monoclinic ordered Ta0.25Nb0.75P (space group Pm, monoclinic) by PBE => mean density of states in a window of roughly ±0.2 eV centred on EF 0.701 states/eV per atom
orthorhombic Sn2PbSi5 (space group Cmm2, orthorhombic), same cell size and shape as Sn2GeSi5 by PBE => mean nearest-neighbour distance 2.441 angstrom, average of the 4 shortest interatomic distances from the Pb site 2.660 angstrom
BaSrTi2O6 (space group R3m) by rigid-ion Morse (force field) (remark: doubtful) => atomic volume 12.5 Å³ per atom
cubic YRh3C (space group Pm-3m, cubic), under uniaxial strain of +1.5% in the [111] direction by PBE => E(ε) − E(0) 2.128 meV per atom, longitudinal stress in uniaxial tension (+) or compression (−) 3.136 GPa
tetragonal Ca2TiVO6 (space group P4/mmm, tetragonal) by PBEsol (remark: doubtful) => a-axis length 5.377 angstrom, c lattice constant 3.802 angstrom, ρ 4.154 g/cc, mean nearest-neighbour distance 2.045 angstrom
rhombohedral ordered RuGe0.25Si0.75 (space group R3, rhombohedral), under biaxial strain of +1.5% in the (11-20) plane by HSEsol (remark: doubtful: the step to a band edge, which was taken from another method's bands, may not hold here) => calculated Eg 0.56 eV
orthorhombic CaMgCo2Al8 (space group Cmmm, orthorhombic), under biaxial strain of +1% in the (001) plane by PET-OMat-S (machine-learned potential) => E(ε) − E(0) 0.861 meV per atom, average in-plane stress (σxx + σyy)/2 (tensile > 0) 0.773 GPa
monoclinic Hg3Cd4SeTe6 (space group Cm, monoclinic) by PBE+D3 (remark: doubtful: the gap is so narrow that the bands may be crossed or inverted) => calculated Eg 0.10 eV
monoclinic HfMoO5 (space group Pm, monoclinic), under biaxial strain of -1.5% in the (001) plane by PBEsol => atomic volume 13.1 Å³ per atom
Ir2RhNiAl4 (space group P4mm) by SevenNet-0 (machine-learned potential) => B0 185 GPa
rhombohedral ScAlO3 (space group R3, rhombohedral), ordered R3 structure with 50% unlike-atom pairs by SevenNet-0 (machine-learned potential) => atomic volume 10.3 Å³ per atom; vs experiment: ScAlO3 (Pnma): volume = 9.30 Å³/atom (diffraction)
tetragonal Li2Be2SiS (space group P4mm, tetragonal) by LDA (remark: doubtful) => elastic stiffness constant C11 155.1 GPa, elastic stiffness constant C12 -1.56 GPa, elastic stiffness constant C13 26.01 GPa, elastic stiffness constant C33 103.4 GPa, elastic stiffness constant C44 -8.36 GPa